Calculated properties

| compound | symmetry | case | method | remark | result | experiment |
|---|---|---|---|---|---|---|
| HfWN$_2$ | P$\bar{6}$m2 | at a pressure of 7.5 GPa | PBE | - | mean atomic volume 11 Å³/atom | - |
| vacancy-ordered double perovskite Cs$_2$SnCl$_6$ | - | - | PBE | - | density 3.184 g/cm3; average nearest-neighbor distance 2.775 Å; lattice parameter a 10.76 Å; ⟨d$_{NN}$⟩ (Sn site, 6-fold coordination) 2.479 Å | a = 10.372 Å (cubic vacancy-ordered perovskite, powder XRD) |
| BaPbZr$_2$O$_6$ | Amm2 | at a pressure of 6 GPa | PBEsol | - | mean atomic volume 14 Å³/atom | - |
| SnSSe | Cm | biaxially strained by +1.6% in the (001) plane | PBE+D3(BJ) | - | hole effective mass (harmonic mean over directions) 0.559 m_0; strain-induced change in total energy 4.631 meV atom⁻¹; mean in-plane normal stress in the tension-positive convention 1.897 GPa | - |
| HfNbO4 | Pmmn, No. 59 | biaxial ε∥ = +1.5%, (001) plane | PBE | doubtful: the average over energy may be far from the value at the Fermi level itself, and can even change the other way | density of electronic states g(E) within roughly 0.4 eV on either side of the Fermi level 0.507 states/eV per atom | - |
| CdZnGeO$_4$ | Pmma | cell parameters taken from CdZnSnO$_4$ | HSEsol | - | computed minimum direct band gap 1.663 eV | - |
| InGa$_3$Al$_2$N$_6$ | Cm | - | MACE-MPA-0 (machine-learned potential) | - | mean atomic volume 12 Å³/atom | - |
| TiNb$_4$CN$_4$ | C2/m | under uniaxial strain of +1% in the [100] direction | r2SCAN | - | computed electronic band gap 0.0 eV | - |
| V$_2$O$_5$ | I4/mmm | - | PBEsol | - | mean atomic volume 15 Å³/atom | V2O5 (Pmmn): volume = 12.91 Å³/atom (diffraction) |
| CdZnTe2 | P-4m2 | -1% biaxial strain in the (001) plane | revTPSS | - | m$_e$* 0.09 m_0 | - |
| LiPt$_2$ | Fd$\bar{3}$m | - | PBE | - | mean atomic volume 17 Å³/atom | volume = 18.29 Å³/atom (diffraction) |
| HfTiO$_4$ | I$\bar{4}$m2 | - | LDA | - | mean atomic volume 12 Å³/atom | - |